Calculated properties

When HfMgN₂ in Pnma is calculated with GGA-PBEsol, the calculated band gap is 1.50 eV.

When Sc2FeRuIn2 in Amm2 (+3.6% uniaxial strain along [100]) is calculated with HSE (remark: doubtful: the k-points may have missed a band edge, or a crossing of bands), the calculated band gap is 0.75 eV.

We ran PBEsol+DMFT on MoTa₃O₆ in R3 and found that its calculated band gap is 0.00 eV.

We ran HSE on Ga₂InN₃ in I4̄m2 (uniaxially strained by +1.5% along [001]) and found that its calculated band gap is 1.75 eV.

Measurements on unstrained FeSi2 (Cmce) find a band gap of 0.88 eV (thermal gap extrapolated to 0 K, intrinsic resistivity). We ran HSE on alpha-FeSi₂ (biaxial ε∥ = -1.6%, (001) plane) and found that its calculated band gap is 0.00 eV.

We ran DFT-LDA on AgYSe₂ in Pmm2 and found that its calculated band gap is 0.00 eV.

When alpha-Cr₂Ti (biaxial ε∥ = +1.5%, (001) plane) is calculated with HSEsol, the calculated band gap is 0.00 eV.

We ran PBEsol+DMFT on ScMnRhPt in F-43m and found that its calculated band gap is 0.00 eV.

When Sc₄Se₃SCl₄ in Fmm2 (biaxial ε∥ = +1%, (001) plane) is calculated with HSE06+D3(BJ), the calculated band gap is 2.39 eV.

We ran vdW-DF-C09 on Mg2Pb2SnS5 in R3m and found that its calculated band gap is 0.36 eV.

When AgNaF₂ in P2₁/m (uniaxially strained by +2% along [100]) is calculated with GW (G0W0 from HSE06), the calculated band gap is 4.09 eV.

When AlCa₃O in Pm3̄m is calculated with HSE03, the calculated band gap is 0.00 eV.

We ran TPSS on Al₃LiTi₂ in Cmmm and found that its calculated band gap is 0.00 eV.

When AlIn2N3 in Imm2 is calculated with evGW@r2SCAN, the calculated band gap is 1.62 eV.

We ran r2SCAN+SOC on SnNi in P6₃/mmc (uniaxially strained by +0.75% along [0001]) and found that its calculated band gap is 0.00 eV.

When PbCd₃Se₄ in R3m is calculated with r²SCAN, the calculated band gap is 1.35 eV.

In experiments on ZnSe0.5Te0.5 (alloy, F-43m), the band gap is 2.3 eV. When Zn₂SeTe in P4̄m2 is calculated with r²SCAN, the calculated band gap is 1.48 eV.

When Zn₃MgSe₂Te₂ in P3m1 is calculated with GGA-PBEsol, the calculated band gap is 0.68 eV.

We ran sX-LDA on CsCu in Pm-3m and found that its calculated band gap is 0.00 eV.

When Li₃PS₄ in I4̄2m is calculated with HSE, the calculated band gap is 4.04 eV.

We ran HSE on Cd₃BeS₄ in I4̄2m and found that its calculated band gap is 2.72 eV.

When Zn₃AuSc₄ in P4/mmm is calculated with r²SCAN, the calculated band gap is 0.00 eV.

When Mg₃RbCs₂H₉ in R3̄m is calculated with GGA-PBEsol, the calculated band gap is 2.68 eV.

We ran HISS on La₂NaC₃O₉F in P6̄m2 and found that its calculated band gap is 7.05 eV.

When Ni₅Mo in P6̄2m is calculated with HISS, the calculated band gap is 0.00 eV.

When BaZn2PtAu in I4mm is calculated with HSE, the calculated band gap is 0.00 eV.

We ran EV93 on Cd₈S₃SeTe₄ in P3m1 and found that its calculated band gap is 0.69 eV.

We ran HSE on half-Heusler PtMgSb in F4̄3m (biaxial ε∥ = -0.5%, (110) plane) and found that its calculated band gap is 0.00 eV.

When MoBaF₆ in R3̄ is calculated with HSE (remark: doubtful), the calculated band gap is 2.20 eV.

When VMg₃O₄ in P2/c is calculated with r²SCAN, the calculated band gap is 2.15 eV.

When GaFe₂B₂ in P2/m is calculated with PBEsol+DMFT, the calculated band gap is 0.00 eV.

When Si3N4 (P31c) is measured, the optical gap is 5.6 eV (powder, diffuse reflectance edge). We ran GAM on alpha-Si3N4 in P31c and found that its calculated band gap is 5.14 eV.